Computed values

Experimentally, GaPO4 (P3121) has a band gap of 7.1 eV.
Q: What does HSE06 with spin-orbit coupling give for α-GaPO4 (space group P3121)?
A: The CBM spin splitting (HSE06) is 0.000 meV, the Eg (HSE06+SOC) is 6.68 eV, the HSE06 spin splitting at the valence band maximum is 1 meV, the Rashba parameter at the conduction band minimum (HSE06) is 0.00 eV Å, the HSE06+SOC band gap indirectness (E_dir − Eg) is 0.11 eV and the valley splitting Δv of the valence band edge at the HSE06 level is 1 meV.